First-principles data

Q: What does SevenNet-l3i5 (machine-learned potential) give for Ru4Nb5Hf3 (I4/mmm) (ε_[001] = +1%, uniaxial) (remark: without LO-TO splitting)?
A: The top zone-centre optical mode is 166 cm⁻¹.

Q: What does r2SCAN+D3(BJ)-ATM give for cadmium selenide (CdSe) (P42/mnm) (remark: without LO-TO splitting)?
A: The top zone-centre optical mode is 196 cm⁻¹.

Q: What does DFT (r2SCAN) give for scheelite-type YVO4 (I41/a) (remark: without LO-TO splitting)?
A: The top zone-centre optical mode is 847 cm⁻¹.
Experimentally, YVO4 (I41/a) has a highest zone-centre phonon of 828 cm⁻¹ (Raman scattering).

Task: estimate the hybrid DFT (HSE06) result for LuCuSi (P63mc) (remark: without LO-TO splitting).
Answer: top zone-centre optical mode 319 cm⁻¹

Task: estimate the DFT (PBEsol) result for Nb4Zr4SiGe3 (I4mm) (remark: without LO-TO splitting).
Answer: top zone-centre optical mode 351 cm⁻¹

Task: estimate the r2SCAN+D3(BJ) result for Te2Se (R3m) (-1.2% biaxial strain in the (0001) plane) (remark: without LO-TO splitting).
Answer: top zone-centre optical mode 210 cm⁻¹

Task: estimate the DFT (r2SCAN) result for Al3ScInN5 (R3m) (ε_[0001] = +2.4%, uniaxial) (remark: without LO-TO splitting).
Answer: top zone-centre optical mode 803 cm⁻¹

Task: estimate the DFT (r2SCAN) result for B3N2P (I-4m2) (at 6 GPa) (remark: without LO-TO splitting).
Answer: top zone-centre optical mode 1071 cm⁻¹

Task: estimate the MACE-MPA-0 (machine-learned potential) result for IrTi (Cmmm) (under biaxial strain of +1.5% in the (001) plane, other dimensions fixed) (remark: without LO-TO splitting).
Answer: top zone-centre optical mode 260 cm⁻¹

Task: estimate the DFT (r2SCAN) result for Al2InP3 (I-4m2) (remark: without LO-TO splitting).
Answer: top zone-centre optical mode 439 cm⁻¹

Task: estimate the PET-OMat-S (machine-learned potential) result for Nb6CN5 (P-3m1) (remark: without LO-TO splitting).
Answer: top zone-centre optical mode 675 cm⁻¹

Task: estimate the PET-OMat-S (machine-learned potential) result for lanthanum lutetium oxide (LaLuO3) (P3m1) (remark: without LO-TO splitting).
Answer: top zone-centre optical mode 515 cm⁻¹